According to GFN1-xTB (tight binding), SnGe5Si2 in Cmm2 (+4.5% biaxial strain in the (001) plane) has a lowest Γ-point phonon frequency excluding acoustic modes (imaginary reported as negative) of 59.95 cm^-1.
In experiments on unstrained Hf3N4 (I-43d), the band gap is 1.8 eV (at an unstated temperature, by x-ray absorption and emission). At the HSE06 level, Hf3N4 in C2/m (-2.25% biaxial strain in the (001) plane) shows a calculated min. direct gap of 1.833 eV.